First-principles data

A cadmium atom occupying an indium lattice site in AlGaIn2Te4 (I-42m, no. 121) (1 in 8) was studied in r2SCAN+rVV10 (remark: doubtful: the cell's symmetry or starting geometry may have kept it from a lower structure), where its substitution energy E_sub equals 0.68 eV.
CoGa4Sc5 (P4/mmm, no. 123) was studied in DFT (PBEsol) (remark: without LO-TO splitting), where its highest phonon wavenumber at q = 0 (without LO–TO splitting) equals 277 cm-1.
Within PET-OMAD-S (machine-learned potential), TlIn3Cu2Cl4Br4 (Amm2) is found to have a Hill shear modulus of 10.85 GPa, a Hill-averaged Young's modulus of 29.32 GPa, an ω_max(Γ) of the simulation cell of 278.7 cm-1, a Poisson's ratio (Hill) of 0.352, a vL (polycrystal) of 2.970 km s⁻¹ and a transverse elastic wave velocity in the polycrystal of 1.421 km s⁻¹.
Cu4O8Pd (F-43m, no. 216) was studied in HSE06 hybrid DFT (remark: doubtful), where its mean atomic volume equals 11.2 Å³/atom.
Within LDA (VWN), CaLaSe2 (P4/mmm, no. 123) is found to have a D(E) averaged from about 0.4 eV below to about 0.4 eV above EF of 0.394 states/eV per atom.
Within optB88-vdW, a neutral Sc-on-Zn antisite in Sc4PdZnAl2 (R-3m) (32-atom cell) is found to have a D(E) averaged from about 0.4 eV below to about 0.4 eV above EF of 0.875 states/eV per atom.
Cs2CaZn2S4 (C2/m) was studied in DFT (PBEsol), where its formation energy equals -1.30 eV atom⁻¹.
IrSiTi (Pnma, no. 62) was studied in DFT (PBEsol), where its D(E) averaged from about 0.4 eV below to about 0.4 eV above EF equals 0.641 states/eV per atom.
A carbon atom occupying a phosphorus lattice site in As2In6PSb3 (P3m1, no. 156) (1 in 4) was studied in vdW-DF (remark: doubtful: it includes the strain energy of another functional's geometry), where its substitution energy E_sub equals 3.30 eV.
CsFrKNbO4 (I-4, no. 82) was studied in mBJ, where its theoretical band gap Eg equals 5.79 eV.
AuI4O12Rb (C2, no. 5) was studied in HISS, where its theoretical largest eigenvalue gap in the neighborhood of the Fermi level equals 4.361 eV and its theoretical energy of the lowest unoccupied state relative to the highest occupied state equals 4.361 eV. As measured, it has a band gap of 2.5 eV.
Within HSE06 hybrid DFT, a neutral Rh-on-Hf antisite in Hf2V3Rh (R-3m) (24-atom cell) is found to have a D(E) averaged from about 0.4 eV below to about 0.4 eV above EF of 0.664 states/eV per atom.
A carbon atom occupying a nitrogen lattice site (site 1 of 3) in N3Nb2Zr (P-6m2, no. 187) (1 in 24) was studied in HSE06 hybrid DFT, where its D(E) averaged from about 0.4 eV below to about 0.4 eV above EF equals 0.227 states/eV per atom.
C6Hf5Sc(010) surface (C2/m, no. 12) (9.8 Å film) was studied in HSE06 hybrid DFT, where its D(E) averaged from about 0.2 eV below to about 0.2 eV above EF equals 0.282 states/eV per atom.
Fe4As4Te3Se (P1) was studied in r2SCAN meta-GGA, where its mean atomic volume equals 17.4 Å³/atom.
Within HISS, a 2D form of Ga2Mg2S2Se3 (P-3m1, no. 164) (1 layer) is found to have a theoretical band gap Eg of 2.26 eV.
Within MACE-MPA-0 (machine-learned potential), Bi2Sb2As3P (Cm) is found to have a bulk modulus B0 of 37 GPa.
Neutral molybdenum on the tungsten site (next to 5 Se and 1 Te) in Mo2Se5Te3W2 (Pm, no. 6) (24-atom cell) was studied in DD-RSH-CAM, where its theoretical largest eigenvalue gap in the neighborhood of the Fermi level equals 1.298 eV and its theoretical energy of the lowest unoccupied state relative to the highest occupied state equals 1.298 eV.
Within PET-MAD-S 1.6 (machine-learned potential), the (11-20) surface plane of ZnGeN2 (zinc germanium nitride) (R3m, no. 160) (9.6 Å film) is found to have a surface energy σ of 1.34 J m-2.
Within DFT-LDA, pseudo-hollandite Cr5Se8Tl is found to have a maximum site-projected spin moment of 3.335 μ_B.
A silicon atom occupying a boron lattice site in B2Eu3O6 (R-3c, no. 167) (1 in 8) was studied in r2SCANh, where its theoretical largest eigenvalue gap in the neighborhood of the Fermi level equals 1.483 eV, its theoretical energy of the lowest unoccupied state relative to the highest occupied state equals 0.257 eV, its net spin magnetization integrated over the cell equals 83 μ_B and its maximum site-projected spin moment equals 6.792 μ_B.
Within DFT-LDA, Cd3S3Se2Zn2(100) surface (Imm2, no. 44) (6.0 Å film) is found to have an electron affinity χ of 4.28 eV.
A neutral cobalt vacancy in CoSiTa (Pnma, no. 62) (24-atom cell) was studied in DFT (PBEsol), where its D(E) averaged from about 0.4 eV below to about 0.4 eV above EF equals 0.534 states/eV per atom.
Within HSE06 hybrid DFT, IrOTi3(110) surface (Cmcm, no. 63) (11.4 Å film) is found to have a D(E) averaged from about 0.4 eV below to about 0.4 eV above EF of 0.472 states/eV per atom.
Within mTASK, a 2D form of InSbSe3 (remark: doubtful) is found to have an electron affinity χ of 3.84 eV.
Within DFT-LDA, an arsenic atom occupying a nitrogen lattice site (site 3 of 3) in Ga4N3P (Pm, no. 6) (1 in 12) (remark: doubtful: it includes the strain energy of another functional's geometry) is found to have a substitution energy E_sub of 1.92 eV.
A neutral F vacancy in CaRhAsF (P4/nmm) (32-atom cell) was studied in HSE12, where its D(E) averaged from about 0.4 eV below to about 0.4 eV above EF equals 0.281 states/eV per atom.
Mo4Ta5 (I4/mmm, no. 139) was studied in r2SCAN meta-GGA, where its mean atomic volume equals 16.8 Å³/atom.
Ag3W5 (Immm, no. 71) was studied in DFT (PBEsol), where its elastic-constant Debye temperature TD equals 278.3 K.
As2La4O4P2PdPt3 (Fmm2, no. 42) was studied in r2SCAN meta-GGA, where its formation energy equals -2.12 eV atom⁻¹.
A cadmium atom occupying a bismuth lattice site (site 4 of 4) in ordered Bi2S0.5Te2.5 (P1, no. 1) (1 in 12) was studied in rVV10, where its lattice constant a equals 4.424 Å, its lattice parameter b equals 7.628 Å, its c-axis lattice parameter equals 10.44 Å, its ⟨d⟩ from the doped site to its 6 NNs equals 3.106 Å and its ΔV_atom/V_atom equals -1.919 %.
AuCuNi2(100) surface (I-4m2, no. 119) (7.3 Å film) was studied in DFT (PBEsol), where its nearest-neighbor distance averaged over all atoms equals 2.500 Å, its extent of the slab's atomic coordinates along the surface normal equals 5.717 Å and its shortest interatomic distance d_min equals 2.457 Å.